Computed values

Formula & Symmetry & Case & Method & Volume per atom [Å³/atom] & observed \\
\hline
CdCl2 & R-3m & +3% biaxial strain in the (0001) plane & PBE+D3(BJ) & 25.7 & unstrained CdCl2 (R-3m): volume = 24.94 Å³/atom (diffraction) \\